Calculated properties

1. wurtzite BeS, under 8 GPa pressure: mBEEF cell volume per atom 13.4 Å³ per atom
2. cubic GeP2 [Pa-3]: r2SCAN meta-GGA cell volume per atom 17.7 Å³ per atom
3. TaAu3 [P-6m2]: BEEF-vdW cell volume per atom 18.5 Å³ per atom
4. zinc-blende BeO: PET-OMat-S (machine-learned potential) cell volume per atom 7.1 Å³ per atom; vs experiment: BeO (P63mc): volume = 6.90 Å³/atom (diffraction)
5. cubic GaHfLiPd [F-43m]: SOGGA cell volume per atom 14.9 Å³ per atom
6. monoclinic GeN2OSi [Cc]: DFT (PBEsol) cell volume per atom 12.9 Å³ per atom
7. monoclinic Ag2O4SiZn [Pc], +1.5% isotropic strain within the (001) plane: PET-MAD-S 1.6 (machine-learned potential) cell volume per atom 13.1 Å³ per atom; vs experiment: unstrained Ag2O4SiZn (Pc): volume = 12.98 Å³/atom (diffraction)
8. monoclinic AgAlCdSe3 [Cm]: r²SCAN+D3(BJ)-ATM cell volume per atom 25.7 Å³ per atom
9. rhombohedral ordered Mg0.4Hg0.2Zn0.4Te [R3m], under 0.5 GPa pressure: DFT-LDA cell volume per atom 30.9 Å³ per atom
10. trigonal La2O3Y [P-3m1], -1.2% isotropic strain within the (0001) plane: DFT-LDA cell volume per atom 14.9 Å³ per atom
11. InGaBi2 [I-42d]: r2SCAN meta-GGA cell volume per atom 35.2 Å³ per atom
12. rhombohedral CoNi2Pd [R3m], +2.4% isotropic strain within the (0001) plane: HSE06 hybrid DFT cell volume per atom 13.3 Å³ per atom
13. tetragonal Ga2InN3 [I-4m2], +1.5% axial strain in the [001] direction: MACE-MPA-0 (machine-learned potential) cell volume per atom 13.0 Å³ per atom
14. cubic Cr3NPd [Pm-3m]: MACE-MPA-0 (machine-learned potential) cell volume per atom 11.3 Å³ per atom
15. cubic Co3Si [Pm-3m], -0.75% isotropic strain within the (111) plane: DFT (PBEsol) cell volume per atom 10.0 Å³ per atom
16. monoclinic BiSbTe5 [Cm], -2% axial strain in the [010] direction: rVV10 cell volume per atom 37.1 Å³ per atom
17. hexagonal Ni3Sn, +0.8% isotropic strain within the (0001) plane: vdW-DF3-opt1 cell volume per atom 12.6 Å³ per atom; vs experiment: unstrained Ni3Sn (P63/mmc): volume = 12.89 Å³/atom (diffraction)
18. TlHfS2Cl [P21/m], -3% uniaxial strain along [010]: PET-OMAD-S (machine-learned potential) cell volume per atom 25.1 Å³ per atom
19. monoclinic GaIn2P3Y6 [C2/m], +1% isotropic strain within the (010) plane: DFT (PBEsol) cell volume per atom 25.0 Å³ per atom
20. orthorhombic GaTi5 [Cmmm], +1% axial strain in the [001] direction: r2SCAN meta-GGA cell volume per atom 16.6 Å³ per atom
21. tetragonal Al2Se4Zn [P-42m], -0.75% axial strain in the [110] direction: DFT-LDA cell volume per atom 22.6 Å³ per atom; vs experiment: unstrained Al2Se4Zn (I-4): volume = 23.58 Å³/atom (diffraction)
22. 1T-PdSe2 [P-3m1], under 2 GPa pressure: HSE06+D3(BJ) cell volume per atom 18.1 Å³ per atom; vs experiment: PdSe2 (Pbca) at ambient pressure: volume = 21.20 Å³/atom (diffraction)
23. Cu3AsTe2Se2 [C2]: HSE06 hybrid DFT cell volume per atom 24.1 Å³ per atom
24. tetragonal AsF5K2O [I4mm]: r2SCAN meta-GGA cell volume per atom 15.4 Å³ per atom